Simulation summary

Q: What does PET-OMat-S (machine-learned potential) give for O3-LiMoO2 (external pressure of 6 GPa) (remark: without LO-TO splitting)?
A: The highest Γ-point phonon frequency is 592 cm⁻¹.

Task: estimate the rVV10 result for Si3O4 (P2_1/c, #14).
Answer: heat of formation -2.06 eV/atom

Q: What does r²SCAN give for YLu3O8 (Cm, #8)?
A: The static dielectric constant κ is 10.8.

Task: estimate the r²SCAN+D4 result for RbH (P6_3/mmc, #194).
Answer: atomic volume 25.9 A^3/atom
Experimentally, RbH (Fm-3m) has a volume of 27.50 Å³/atom (diffraction).

Task: estimate the HSE result for ScTe (P-6m2).
Answer: atomic volume 25.1 A^3/atom
Experimentally, ScTe (P63/mmc) has a volume of 24.71 Å³/atom (293 K, diffraction).

Q: What does PET-OMat-S (machine-learned potential) give for ordered CsNa0.5Li0.5S (P-4m2, #115)?
A: The atomic volume is 29.2 A^3/atom.

Q: What does HSE give for V2O5 (Pmmn, #59) (at the lattice parameters of Ta2O5)?
A: The computed electronic band gap is 2.26 eV.
Experiment gives unstrained V2O5 (Pmmn) a band gap of 2.2 eV (indirect).

Task: estimate the TM result for α-Ti.
Answer: atomic volume 17.1 A^3/atom
Experimentally, it has a volume of 17.66 Å³/atom (diffraction).

Task: estimate the PET-OMAD-S (machine-learned potential) result for CuAgZnGeS4 (I-4, #82) (under +2.25% shear between [110] and [001]).
Answer: energy relative to the unstrained structure 1.174 meV per atom and shear stress τ 0.849 GPa

Task: estimate the r²SCAN result for CaIn2O4 (P2_1/m, #11).
Answer: electron band mass 0.33 m_e

Q: What does rVV10 give for ZrMoSe3Te (P3m1) (at 2 GPa)?
A: The lowest q = 0 optical phonon frequency ν_opt (minus sign if imaginary) is 23.21 cm⁻¹.

Q: What does mBEEF give for LaYCu2In6 (Amm2)?
A: The near-Fermi-level density of states (DOS, window half-width ≈ 0.2 eV) is 0.272 states/eV per atom.

Task: estimate the HSE result for GeSiC (P3m1) (-2% uniaxial strain along [0001]).
Answer: atomic volume 13.9 A^3/atom

Task: estimate the HSE result for In2Ga4NP4As (P1, #1) (+0.5% isotropic strain within the (100) plane).
Answer: computed electronic band gap 1.01 eV

Q: What does r²SCAN give for BaAg2S2 (I41/amd)?
A: The heat of formation is -1.08 eV/atom.

Task: estimate the GGA-PBEsol result for Ba2AgP (R-3m, #166) (remark: doubtful).
Answer: static dielectric constant κ 18.3

Q: What does PET-MAD-S 1.6+D3(BJ) (machine-learned potential) give for Mg2AgInTe4 (I-42m, #121) (remark: without LO-TO splitting)?
A: The highest Γ-point phonon frequency is 259 cm⁻¹.

Task: estimate the PET-OMAD-S (machine-learned potential) result for ZrAl2Ga (P4/mmm, #123).
Answer: G_VRH 54.13 GPa, VRH Young's modulus 136.2 GPa, elastic constant C11 156.0 GPa, elastic constant C12 73.48 GPa, elastic constant C13 62.44 GPa and elastic constant C33 139.2 GPa

Task: estimate the r²SCAN result for In2AlGaN3As (Cm).
Answer: near-Fermi-level density of states (DOS, window half-width ≈ 0.2 eV) 0.108 states/eV per atom

Q: What does r²SCAN-L give for Sr2TaNbO7 (Cm, #8)?
A: The computed electronic band gap is 4.27 eV.

Task: estimate the PET-MAD-S 1.6+D3(BJ) (machine-learned potential) result for Au3NbTe4 (P-43m, #215).
Answer: lowest q = 0 optical phonon frequency ν_opt (minus sign if imaginary) 31.98 cm⁻¹

Q: What does rVV10 give for H4NBr phase III?
A: The computed smallest valence-to-conduction band gap at the same k-point is 3.982 eV.

Task: estimate the r²SCAN result for Ca2PtAuP2 (P-6m2) (+4.5% biaxial strain in the (001) plane, other dimensions held).
Answer: lowest q = 0 optical phonon frequency ν_opt (minus sign if imaginary) 39.28 cm⁻¹

Q: What does vdW-DF2 give for Pt3Ag (C2/m, #12)?
A: The near-Fermi-level density of states (DOS, window half-width ≈ 0.4 eV) is 1.291 states/eV per atom.